First-principles data

## O3-NaRhO2 in R-3m, -3% biaxial strain in the (0001) plane
MS2 results
harmonic mean of the directional hole effective masses: 2.777 m₀

## CaRh<sub>2</sub>Si<sub>2</sub> in I4/mmm, no. 139
PET-OMAD-S (machine-learned potential) results
remark: without LO-TO splitting
maximum zone-center phonon frequency (no LO-TO splitting): 412 cm⁻¹

## alpha-AlF<sub>3</sub> in R-3c, no. 167
PBE results
mean atomic volume: 11.8 Å³/atom
experiment: volume = 10.90 Å³/atom (diffraction)

## D022 VAl3 in I4/mmm, +2% biaxial strain in the (001) plane
PBEsol results
avg. Fermi velocity v<sub>F</sub>: 2.103 10⁵ m/s
energy relative to the unstrained structure: 10.90 meV/atom
average in-plane stress (tensile positive): 5.773 GPa

## TaNbSi in P3m1
PBEsol results
electrical resistivity at 300 K: 22.5 μΩ cm

## A15 Ti<sub>3</sub>Pt
r2SCAN results
remark: doubtful: it includes the strain energy of another functional's geometry
formation energy: -0.67 eV/atom

## WNb in Pm-3m, no. 221
PBEsol results
electron-phonon interaction constant lambda: 0.258
electron mean free path at 300 K: 17.57 nm

## Sr3PbTe4 in Pm-3m
PET-OMAD-S (machine-learned potential) results
Voigt–Reuss–Hill shear modulus: 19.93 GPa
polycrystalline Young's modulus (Hill): 50.19 GPa
highest Gamma-point phonon wavenumber of the calculated cell: 131.3 cm⁻¹
Poisson's ratio ν<sub>H</sub> in the Hill approximation: 0.259
isotropic aggregate V<sub>P</sub>: 3.267 km/s
polycrystalline transverse sound velocity: 1.862 km/s

## Cs<sub>4</sub>ClF<sub>3</sub> in Pm-3m, no. 221
PBEsol results
harmonic mean of the directional hole effective masses: 1.779 m₀
Voigt–Reuss–Hill shear modulus: 8.95 GPa
polycrystalline Young's modulus (Hill): 23.37 GPa
highest Gamma-point phonon wavenumber of the calculated cell: 187.1 cm⁻¹
Poisson's ratio ν<sub>H</sub> in the Hill approximation: 0.306
isotropic aggregate V<sub>P</sub>: 2.780 km/s

## zinc blende ZnS in F-43m, no. 216, ε<sub>biax</sub> = +3% in the (001) plane
GW (G0W0@PBE) results
calculated bandgap energy: 3.12 eV
experiment: unstrained ZnS (sphalerite, F-43m): band gap = 3.7 eV (0 K)

## BAlN<sub>2</sub> in R3m, no. 160
PBEsol results
min. optical phonon freq. at Γ (imag. as negative): 153.2 cm⁻¹
average lattice thermal conductivity at 300 K: 45.11 W/(m·K)
300 K lattice thermal conductivity (LTC) transverse to the c axis: 50.54 W/(m·K)
average κ<sub>L</sub> at 300 K (isotopically pure): 45.88 W/(m·K)

## Na<sub>2</sub>O in Fm-3m, no. 225, -1% uniaxial strain parallel to [001]
HSE06 results
calculated bandgap energy: 3.42 eV

## TiNi<sub>2</sub>Pt in Fm-3m, no. 225
PBEsol results
formation energy: -0.49 eV/atom

## NbSiAs in P4/nmm, no. 129, under 6 GPa
PBE results
density of states N(E) averaged over approximately E<sub>F</sub> ± 0.2 eV: 0.195 states/eV per atom

## L12 ScGa<sub>3</sub>
LDA results
remark: doubtful
avg. Fermi velocity v<sub>F</sub>: 6.116 10⁵ m/s

## CdI2-type PdTe<sub>2</sub>, under 2 GPa
PBE results
mean atomic volume: 24.5 Å³/atom
experiment: PdTe2 (P-3m1) at ambient pressure: volume = 23.90 Å³/atom (113 K, diffraction)

## LuYO3 in P3m1, on the lattice of LaYO3
PET-OMAD-S (machine-learned potential) results
min. optical phonon freq. at Γ (imag. as negative): 106.0 cm⁻¹

## Nb<sub>3</sub>Sb in Pm-3n, no. 223, -3.6% uniaxial strain parallel to [001]
PET-MAD-S 1.6 (machine-learned potential) results
mean atomic volume: 18.2 Å³/atom
experiment: unstrained Nb3Sb (Pm-3n): volume = 18.24 Å³/atom (diffraction)

## HfZr3C4 in P4/mmm
BLYP results
formation energy: -1.02 eV/atom

## CaZn2P2 in P-3m1
GW (G0W0@PBE) results
calculated bandgap energy: 1.56 eV

## TiS in P4/nmm, no. 129, with the lattice vectors of ZrS
PBEsol results
ρλ figure of merit for basal-plane transport: 5.793 10⁻¹⁶ Ω m²
product of resistivity and electron mean free path along the c direction: 61.53 10⁻¹⁶ Ω m²

## alpha-MoB2 in P6/mmm, at 16 GPa
r2SCAN results
density of states N(E) averaged over approximately E<sub>F</sub> ± 0.2 eV: 0.446 states/eV per atom
avg. Fermi velocity v<sub>F</sub>: 7.097 10⁵ m/s
directionally averaged bare plasma frequency: 8.786 eV
ω<sub>p</sub> (basal plane): 8.402 eV
ω<sub>p</sub> ∥ c: 9.509 eV
direction-averaged ρλ: 5.000 10⁻¹⁶ Ω m²

## LiScS<sub>2</sub> in R-3m, no. 166, ε = +2.25% along [1-100], all other strain components zero
PBE0 results
calculated bandgap energy: 3.19 eV

## Li in Fm-3m, no. 225
PBEsol results
lattice parameter a: 4.326 Å
theoretical density: 0.570 g/cm³
nearest-neighbor distance averaged over all atoms: 3.059 Å
experiment: a = 4.379 Å (β, fcc, low-temperature form), density = 0.5445 g/cm³ (ccp, 78 K)

## L1₁-ordered PtCu, ε = +4.5% along [0001], all other strain components zero
PBEsol results
product of resistivity and electron mean free path along the c direction: 12.32 10⁻¹⁶ Ω m²
tension-positive uniaxial stress: 13.36 GPa

## MgGeSe<sub>3</sub> in R-3, no. 148
PBEsol results
remark: without LO-TO splitting
maximum zone-center phonon frequency (no LO-TO splitting): 262 cm⁻¹

## Ir<sub>3</sub>Ag in P4/mmm, no. 123
PBEsol results
incompressibility: 277 GPa

## YTaO<sub>4</sub> in I-4m2, no. 119
PBEsol results
min. optical phonon freq. at Γ (imag. as negative): 12.55 cm⁻¹

## MgZn<sub>3</sub>Se<sub>4</sub> in I-42m, no. 121
PBEsol results
electron band mass: 0.12 m₀

## SnGeO<sub>4</sub> in Cmmm, no. 65
rigid-ion Morse (force field) results
mean atomic volume: 10.6 Å³/atom

## Sc<sub>2</sub>PC<sub>2</sub> in I4/mmm, no. 139
PBEsol results
min. optical phonon freq. at Γ (imag. as negative): -245.6 cm⁻¹

## rock salt NaI
LDA results
incompressibility: 21 GPa
experiment: bulk modulus = 14.87 GPa (NaCl structure, ultrasonic)